Computed values

At the PET-OMat-S+D3(BJ) (machine-learned potential) level, a freestanding sheet of ordered GaTe0.25Se0.5S0.25 [P2/m, No. 10] (1 layer thick) shows a formation enthalpy of -0.45 eV/atom.
According to DFT-PBEsol, the (110) surface of SiO2 [I-4] (18.8 Å film) has a theoretical Eg^dir of 3.726 eV. Measurements on bulk SiO2 (P42/mnm) find an optical gap of 8.75 eV (single crystal, 290 K, optical absorption threshold).
At the r2SCAN+D4 level, a freestanding sheet of orthorhombic As (5-layer slab) shows a conduction band minimum below the vacuum level of 4.22 eV.
At the RPBE level, ordered Ba0.5Sr0.5Hf0.5Ti0.5O3 [Pmmm, No. 47] (remark: doubtful: it includes the strain energy of another functional's geometry) shows a mixing enthalpy with respect to Cmmm BaSrHf2O6 and Cmmm BaSrTi2O6 of 12.09 meV atom⁻¹.
According to DFT (r2SCAN), N-site O (O_N) in LiCa3MgB3N6 [R-3m, No. 166] (on 1 of 12 sublattice sites) has a net magnetic moment of the simulation cell (spin only) of 1 μ_B and a maximum spin magnetic moment on a single atom of 0.074 μ_B.
According to DFT (r2SCAN), NaTi2O4 [Fd-3m] (remark: doubtful: it includes the strain energy of another functional's geometry) has a formation enthalpy of -3.04 eV/atom.
At the WC level, Ga2NP [P3m1, No. 156] shows a density of states within about 0.4 eV of the Fermi energy of 0.076 states/eV per atom.
At the DFT (r2SCAN) level, the (010) surface of TiMo [Cmmm] (6.9 Å film) shows a surface energy per unit area of 2.35 J m⁻².
According to SevenNet-l3i5 (machine-learned potential), a neutral Ge vacancy (V_Ge) in GeSiN2O [Cm, No. 8] ((001) biaxial strain ε = -1.5% (indexed on the ordered crystal's axes), 35 atoms per cell, elemental reference states) has a formation enthalpy of 9.55 eV.
At the DFT (LDA) level, neutral Na on the Ta site (Na_Ta) in ordered NaTa0.5Nb0.5O3 [R-3, No. 148] (relative to the pure elements, supercell of 40 atoms) (remark: doubtful: it includes the strain energy of another functional's geometry) shows a formation enthalpy of 14.27 eV.
According to Stillinger-Weber (force field), ordered Cd0.5Zn0.5Se0.75Te0.25 [Cm, No. 8] has a VRH shear modulus G of 28.88 GPa, an E_Hill of 74.70 GPa, a VRH Poisson's ratio of 0.293, a vL (polycrystal) of 4.186 km/s, a vt (polycrystal) of 2.264 km/s and a Debye temperature derived from elastic moduli of 252.2 K.
According to DFT (LDA), Janus SnSSe [P3m1, No. 156] (remark: doubtful: it includes the strain energy of another functional's geometry) has a formation enthalpy of -0.41 eV/atom.
According to DFT-PBEsol, the (111) surface of TaRu3 [Pm-3m] (4.5 Å film) has a surface energy per unit area of 2.60 J m⁻².
According to rVV10, alpha-MoCl3 [C2/m] has an a of 6.149 Å, a b of 9.853 Å and a lattice constant c of 6.302 Å. Experiment gives MoCl3 (C2/m) a = 6.112, b = 9.782, c = 6.315 Å (300 K, powder X-ray diffraction, on the paper's own axes).
At the optB86b-vdW level, the (100) surface plane of cotunnite (PbCl2) (15.1 Å thick layer) (remark: doubtful: it includes the strain energy of another functional's geometry) shows a surface energy per unit area of 0.59 J m⁻².
According to DFT-PBE, a substitutional Pd atom (Pd_Cu) in fcc Cu (on 1 of 27 sublattice sites) has a substitutional energy of -0.48 eV.
At the HSE06@PBE level, LiBiO3 [R-3c, No. 167] shows a theoretical Eg^dir of 1.713 eV. When LiBiO3 (Pccn) is measured, the band gap is 1.63 eV.
According to WC, rock-salt LaP (001) (15.1 Å thick layer) has a work function φ of 3.73 eV.
According to PBE+D3(BJ), Ta-site Nb (Nb_Ta) in TaMoS4 [P-6m2, No. 187] (on 1 of 4 sublattice sites) has a substitutional energy of -0.01 eV.
According to DFT (r2SCAN), C-site P (P_C) in Si5C [P3m1, No. 156] (on 1 of 4 sublattice sites) (remark: doubtful: it includes the strain energy of another functional's geometry) has a substitutional energy of -1.99 eV.
At the DFT-PBEsol level, ordered Cd0.2Hg0.2Zn0.6S (11-20) [R3m, No. 160] (3.9 Å thick layer) shows an ionisation energy of 6.00 eV.
According to DFT-PBEsol, a neutral Pd interstitial (Pd_i) in PdNiSi4 [R-3m, No. 166] (24-atom simulation cell) has a maximum host-atom displacement of 2.388 Å.
According to DFT-PBE, In-site Sn (Sn_In) in Au3AgIn [P3m1, No. 156] (on 1 of 6 sublattice sites) (remark: doubtful) has a substitutional energy of 0.18 eV.
At the optB88-vdW level, ScCd3 (0001) [P6_3/mmc, No. 194] (9.8 Å thick layer) shows a work function φ of 3.59 eV.